Calculated properties

Ti4WC5 [R-3m], +1.6% biaxial strain in the (0001) plane
functional: LDA
calculated E_gap: 0.00 eV

LaMnRuSi2 [I-4m2], +3% uniaxial strain along [100], other dimensions held
functional: LDA
calculated E_gap: 0.00 eV

Zn5Se4Te [I-4m2], +3% shear strain between [110] and [001]
functional: AM05
calculated E_gap: 1.15 eV

titanium(IV) oxide [Pca2_1], on the lattice of HfO2
functional: HSEsol
calculated E_gap: 3.45 eV
experiment: unstrained TiO2 (I41/amd): optical gap = 3.2 eV (the edge, not the first allowed direct transition, at room temperature, by optical absorption)

Al8Se5S3 [Pm]
functional: HSE06@PBE
calculated E_gap: 1.88 eV

PdIrAl4 [P4/mmm]
functional: LDA (VWN)
calculated E_gap: 0.00 eV

rock-salt tungsten mononitride
functional: PBE
calculated E_gap: 0.00 eV

T2-phase sodium metaniobate, +2% biaxial strain in the (110) plane, other dimensions held
functional: PBEsol
calculated E_gap: 1.39 eV
experiment: unstrained NaNbO3 (Pbcm): band gap = 3.4 eV (photoconductivity)

CsRbNiF6 [F-43m]
functional: PBEsol
calculated E_gap: 1.76 eV

CrPS4, sheet
functional: HSE03
calculated E_gap: 1.93 eV

thallium bismuth disulfide [R-3m]
functional: HSE06@PBE
calculated E_gap: 0.61 eV
experiment: band gap = 0.4 eV

MgCu2SiTe4 [I-4]
functional: PBEsol
calculated E_gap: 0.52 eV

La3Ti2N3O4 [Immm], on the lattice of La3Sn2N3O4
functional: PBE
calculated E_gap: 0.80 eV

La3Tl [Pm-3m], +2.4% biaxial strain in the (001) plane
functional: vdW-DF-cx
calculated E_gap: 0.00 eV
experiment: unstrained La3Tl (L1_2, AuCu3 type, Pm-3m): band gap = 0 eV (a metal, no gap)

Be2Hf2AlSb [P-6m2], -1.6% biaxial strain in the (0001) plane
functional: rVV10
calculated E_gap: 0.00 eV

Al8Te2Se3S3 [Cm], -2.25% biaxial strain in the (100) plane, other dimensions held
functional: PBE0@PBE
calculated E_gap: 2.22 eV